formula  space group  system  functional  volume [Å³/atom]  observed
Sn2TiSSe5  P3m1, No. 156  -  r2SCAN+rVV10  25  -
LaRu2GeSi  I4mm, No. 107  +1.5% (001) biaxial strain  r2SCAN  19  -
Ti-V-W compound TiV4W  F-43m, No. 216  -  HSEsol  14  -
Sb2AsTe  C2/m, No. 12  -  r2SCAN  28  -
EuHf3Mn4Ge4  Pm  -  PBE+U  17  -
indium bismuth selenide (InBi4Se7)  P-3m1, No. 164  -  GFN1-xTB (tight binding)  25  -
Mn-Fe-Pd compound MnFe5Pd2  Pmmm, No. 47  -  MACE-MPA-0 (machine-learned potential)  13  -
W-Ru-Zn compound WRu2Zn  P4/mmm, No. 123  -  HSE12  14  -
Pb6S5Se  C2/m  +0.8% uniaxial strain along [100]  HSE06  27  -
Mg-Mn-Ir compound MgMnIr2  R-3m, No. 166  -  CHGNet 0.3.0 (machine-learned potential)  14  -
TiNi3  Pmmn  at 5 GPa  MS-PBEl  11  TiNi3 (P63/mmc) at ambient pressure: volume = 11.67 Å³/atom (diffraction)
Sb  C2/m, No. 12  -  rVV10  33  Sb (R-3m): volume = 29.96 Å³/atom (4 K, diffraction)
Eu2STe  P4/mmm  +1% uniaxial strain along [100]  SevenNet-l3i5 (machine-learned potential)  31  -
zirconium palladium germanide (ZrPdGe2)  P4/nmm, No. 129  -  PBEsol  17  -
ordered In0.5Ga0.5Sb  P3m1, No. 156  -  PBEsol  32  -
Lu3PdNi2  P4/mmm  +1% biaxial strain in the (100) plane  r2SCAN  19  -
lanthanum tin bromide (La2SnBr2)  R-3m, No. 166  -1% (0001) biaxial strain  HSE06+D3  36  -
Rb2ScSbSe4  P2/m, No. 10  -  LDA  27  -
6H-ZnS  P63mc, No. 186  -  HSE06  20  ZnS (16-layer polytype, P63mc): volume = 19.78 Å³/atom (diffraction)
gold copper sulfide (AuCuS)  Cmcm, No. 63  -  PBEsol  18  -
lithium scandium telluride (LiScTe2)  Pnnm, No. 58  -  r2SCAN  26  -
Y-Zn-Ga compound Y4Zn3Ga  R-3m, No. 166  uniaxial [1-100] strain of +2.4%  PET-OMat-S (machine-learned potential)  23  -
tantalum silicide (Ta2Si)  I4/mcm, No. 140  uniaxial [110] strain of +2.4%  r2SCAN  16  -
Ru-Co compound Ru7Co  Fm-3m, No. 225  -1.6% (001) biaxial strain  HSE12  13  -